DFT results

We ran r2SCAN on LiPt2Ge (Fm-3m) and found that its D(E) averaged from about 0.2 eV below to about 0.2 eV above E_F is 0.494 states/eV per atom and its mean Fermi speed is 6.483 10⁵ m/s.
When CsRbLi4Cl6 (C2/m) is calculated with PBE, the conduction-band effective mass is 0.44 mₑ.
We ran r2SCAN on YTaO4 (P-4m2) (remark: doubtful) and found that its conduction-band effective mass is 0.90 mₑ.
When SnGeGaSb3Te8 (Pm) is calculated with PBE, the D(E) averaged from about 0.4 eV below to about 0.4 eV above E_F is 0.389 states/eV per atom.
When Ti3ZrNb2N6 (P3m1) is calculated with PET-OMat-S (machine-learned potential), the bulk modulus B is 264 GPa.
When Mo4S2SeTe5 (P3m1) is calculated with rev-vdW-DF2 (remark: doubtful), the arithmetic mean of the Voigt and Reuss shear moduli is 28.68 GPa, the VRH Young's modulus is 70.87 GPa, the elastic tensor component C11 is 144.2 GPa, the elastic tensor component C12 is 37.66 GPa, the elastic tensor component C13 is 12.83 GPa and the elastic tensor component C33 is 49.43 GPa.
We ran PBEsol on wurtzite AlSb (strained +1.5% in shear between [1-100] and [0001]) and found that its energy relative to the unstrained structure is 0.460 meV/atom and its τ is 0.336 GPa.
We ran GW (G0W0@PBEsol) on Ge4S2SeTe (Pm) (biaxial ε_∥ = +2%, (001) plane) and found that its theoretical lowest direct band-gap energy E_dir is 0.604 eV.
When In5SbSe2Te7 (P3m1) is calculated with r2SCAN+D3(BJ), the volume per atom is 30 Å3/atom.
When an ultrathin sheet of CdCl2 is calculated with rSCAN, the conduction-band effective mass is 0.47 mₑ.
When CdSiS2 (P-6m2) is calculated with LDA, the elastic tensor component C44 is 22.05 GPa.
When Al2InGaO6 (R3) (+0.8% uniaxial strain along [11-20]) is calculated with PBEsol (remark: doubtful), the directionally averaged hole effective mass (harmonic mean) is 1.681 mₑ.
We ran LDA on AuCuCoSn (P3m1) and found that its D(E) averaged from about 0.2 eV below to about 0.2 eV above E_F is 0.621 states/eV per atom and its mean Fermi speed is 3.518 10⁵ m/s.
We ran LDA on Ta2O5 (Cmmm) (remark: doubtful) and found that its conduction-band effective mass is 0.38 mₑ.
We ran MACE-MPA-0 (machine-learned potential) on Ru5GeSi2 (P2/m) and found that its volume per atom is 13 Å3/atom.
We ran PBE on Li2SrHfGe2 (P-62m) (-3.6% uniaxial strain along [11-20], other dimensions held) and found that its energy relative to the unstrained structure is 8.684 meV/atom and its uniaxial stress σ (positive in tension) is -3.748 GPa.
When tetragonal perovskite PbTiO3 (biaxial ε_∥ = -1%, (110) plane) is calculated with MACE-MPA-0 (machine-learned potential), the volume per atom is 14 Å3/atom. In the lab, unstrained PbTiO3 (P4mm) shows a volume of 12.63 Å³/atom (diffraction).
When Pd3V2Sb4 (P6_3/mmc) is calculated with PBE, the formation energy is -0.3 eV atom⁻¹.
When Cu2InGaO4 (P2/m) is calculated with PBE, the volume per atom is 13 Å3/atom.
We ran HSE06@PBE on Sr2NCl (R-3m) (-2% biaxial strain in the (0001) plane) and found that its theoretical energy gap is 3.0 eV.
When MnPdGe (P-62m) (FM spin arrangement) is calculated with revPBE, the magnetic moment is 1.1 μB/atom. When MnPdGe (P-62m) is measured, the saturation moment per atom is 1.167 μB (powder, 6 K, saturation magnetization).
We ran GFN1-xTB (tight binding) on zinc-blende AlP ([110] axis strained uniaxially by -4.5%) (remark: without LO-TO splitting) and found that its highest phonon wavenumber at q = 0 (without LO–TO splitting) is 392 1/cm. Experiment gives unstrained AlP (F-43m) a zone-centre TO phonon of 54.6 meV (300 K).
When Pt2Mo-type VNi2 (Immm) is calculated with LDA, the volume per atom is 11 Å3/atom. As measured, it has a volume of 11.57 Å³/atom (diffraction).
We ran LDA on Sn6S5Se (P-3m1) (on the lattice of Pb6S5Se) and found that its theoretical energy gap is 0.0 eV.